Q: What does PBE give for CuAu-ordered Ga0.5In0.5Sb in P-4m2?
A: The density is 5.351 g/cm³, the mean distance to the nearest neighbour is 2.754 Å, the lattice constant a is 4.540 Å, the lattice constant c is 6.444 Å and the mean distance from the In site to its 4 nearest neighbours is 2.847 Å.

Experimentally, unstrained MgTi2O4 (spinel, Fd-3m) has a density of 4.05 g/cm³ (pycnometry).
Task: estimate the r2SCAN result for MgTi2O4 in Fd-3m (+1% biaxial strain in the (001) plane).
Answer: density 3.963 g/cm³, mean distance to the nearest neighbour 1.989 Å, shortest distance from Ti to its first shell of neighbours 2.057 Å, longest distance from Ti to its first shell of neighbours 2.065 Å and strain normal to the (001) plane -1.202 %

Task: estimate the PBEsol result for PtGe4Se3Te2 in R3m.
Answer: density 7.416 g/cm³, mean distance to the nearest neighbour 2.761 Å, lattice constant a 4.003 Å, lattice constant c 47.33 Å and mean distance from the Pt site to its 3 nearest neighbours 2.658 Å

In the lab, InBr (Cmcm) shows a density of 4.96 g/cm³ (orthorhombic) and a = 4.46, b = 12.39, c = 4.73 Å (diffraction, on the paper's own axes).
Task: estimate the r2SCAN result for indium(I) bromide in Cmcm.
Answer: density 4.967 g/cm³, mean distance to the nearest neighbour 2.989 Å, lattice constant a 4.575 Å, lattice constant b 12.42 Å, lattice constant c 4.581 Å and mean distance from the Br site to its 5 nearest neighbours 3.226 Å

Q: What does PBE+D3(BJ) give for Ag2Al2SSe3 in P3m1?
A: The density is 4.714 g/cm³, the mean distance to the nearest neighbour is 2.375 Å, the lattice constant a is 4.005 Å, the lattice constant c is 13.66 Å and the mean distance from the Ag site to its 4 nearest neighbours is 2.751 Å.

Q: What does PBEsol give for K2TaNbO6 in P4/mmm?
A: The density is 5.864 g/cm³, the mean distance to the nearest neighbour is 2.157 Å, the lattice constant a is 3.988 Å and the lattice constant c is 7.977 Å.

Q: What does PBEsol give for CrMoN2 in Pmm2?
A: The density is 8.189 g/cm³, the mean distance to the nearest neighbour is 2.075 Å, the lattice constant a is 2.708 Å, the lattice constant b is 2.767 Å, the lattice constant c is 4.762 Å and the mean distance from the Cr site to its 6 nearest neighbours is 2.064 Å.

Measurements on AuCu (tetra-auricupride, P4/mmm) find a density of 15.03 g/cm³.
Task: estimate the PBE result for L10 AuCu in P4/mmm.
Answer: density 14.42 g/cm³, mean distance to the nearest neighbour 2.718 Å and shortest distance from Cu to its first shell of neighbours 2.718 Å

Q: What does PBEsol give for AgIn4AuSn4 in C2?
A: The density is 8.430 g/cm³, the mean distance to the nearest neighbour is 2.839 Å, the lattice constant a is 6.407 Å, the lattice constant b is 12.00 Å, the lattice constant c is 6.347 Å and the β of the conventional cell is 90.15 °.

Task: estimate the PBEsol result for AlGa5P6 in Cm.
Answer: density 3.851 g/cm³, mean distance to the nearest neighbour 2.356 Å, lattice constant a 6.668 Å, lattice constant b 11.55 Å, lattice constant c 6.668 Å and β of the conventional cell 109.5 °

Task: estimate the r2SCAN result for ZrW3Si8 in Amm2.
Answer: density 8.183 g/cm³, mean distance to the nearest neighbour 2.516 Å, lattice constant a 7.992 Å, lattice constant b 3.382 Å, lattice constant c 13.02 Å and mean distance from the W site to its 10 nearest neighbours 2.652 Å

Task: estimate the PBEsol result for ZnMg in P4/mmm.
Answer: density 4.318 g/cm³, mean distance to the nearest neighbour 2.821 Å, lattice constant a 3.195 Å, lattice constant c 3.379 Å and mean distance from the Zn site to its 14 nearest neighbours 3.008 Å